Calculations on AuTiZn2 [Fm-3m, cubic] with rSCAN yield a density of states within about 0.2 eV of the Fermi energy of 0.713 states/eV per atom and a mean Fermi velocity ⟨vF⟩ of 2.886 10⁵ m/s.
Calculations on Mo2RuTi [Immm, orthorhombic] (lattice parameters set to TiV2Ru values) with HSE yield a density of states within about 0.2 eV of the Fermi energy of 0.460 states/eV per atom and a mean Fermi velocity ⟨vF⟩ of 7.522 10⁵ m/s.
With HSE, we obtain for Ru3Si2Ta [P4/mmm, tetragonal] a density of states within about 0.2 eV of the Fermi energy of 0.407 states/eV per atom.
Calculations on Ag3Cu3NbTa [P4mm, tetragonal] with r²SCAN yield a density of states within about 0.2 eV of the Fermi energy of 0.354 states/eV per atom.
With HSE, we obtain for MgCuAl [Imma] a density of states within about 0.2 eV of the Fermi energy of 0.201 states/eV per atom.
With LDA, we obtain for Ru2Sc3Si [P4/mmm, tetragonal] a density of states within about 0.2 eV of the Fermi energy of 0.380 states/eV per atom.
With LDA (VWN), we obtain for alpha-Ti [P63/mmc] (-2.4% biaxial strain in the (10-10) plane) a density of states within about 0.2 eV of the Fermi energy of 1.268 states/eV per atom and a mean Fermi velocity ⟨vF⟩ of 2.510 10⁵ m/s.
With LAK, we obtain for CN2VW2 [Amm2, orthorhombic] a density of states within about 0.2 eV of the Fermi energy of 0.348 states/eV per atom.
Calculations on tungsten hemiboride [I4/mcm, tetragonal] (-1.5% biaxial strain parallel to (110)) with AM05 yield a density of states within about 0.2 eV of the Fermi energy of 0.568 states/eV per atom.
With SOGGA, we obtain for tetragonal iron hemiboride [I4/mcm, tetragonal] a density of states within about 0.2 eV of the Fermi energy of 0.838 states/eV per atom, a degree of spin polarisation around EF of -10.19 % and a largest single-site spin moment (m_max) of 1.671 μ_B. Experiment gives it an ordered moment of 1.9 μB (tetragonal CuAl2-type, for Fe).
With GGA-PBEsol, we obtain for AsNdORu [P4/nmm, tetragonal] a density of states within about 0.2 eV of the Fermi energy of 1.703 states/eV per atom, a degree of spin polarisation around EF of 85.54 % and a largest single-site spin moment (m_max) of 2.896 μ_B.
Calculations on MoGe [P213] with r²SCAN yield a density of states within about 0.2 eV of the Fermi energy of 0.693 states/eV per atom.
With HSE, we obtain for MoNi2Pt2 [C2/m, monoclinic] a density of states within about 0.2 eV of the Fermi energy of 0.536 states/eV per atom, a modulus of rigidity (Hill average) of 104.7 GPa, a polycrystalline Young's modulus (Hill) of 278.1 GPa, a ν_VRH of 0.329, an isotropic aggregate VP of 5.199 km/s and a polycrystalline transverse sound velocity of 2.627 km/s.
With GGA-PBEsol, we obtain for Au4GaSc2Zn [P4/mmm, tetragonal] a density of states within about 0.2 eV of the Fermi energy of 0.471 states/eV per atom.
With GGA-PBEsol, we obtain for C15 LaNi2 [Fd-3m, cubic] a density of states within about 0.2 eV of the Fermi energy of 0.588 states/eV per atom.
With GGA-PBEsol, we obtain for GeMgNi [P4/nmm, tetragonal] (lattice parameters set to NiAlGe values) a density of states within about 0.2 eV of the Fermi energy of 0.498 states/eV per atom, a Drude plasma energy ħω_p averaged over directions of 6.055 eV, an unscreened plasma energy in the basal plane of 6.507 eV, a Drude plasma frequency for light polarized along c of 5.029 eV, a (ρλ)_avg over directions of 8.791 10⁻¹⁶ Ω m² and a bulk resistivity × MFP, basal plane of 7.642 10⁻¹⁶ Ω m².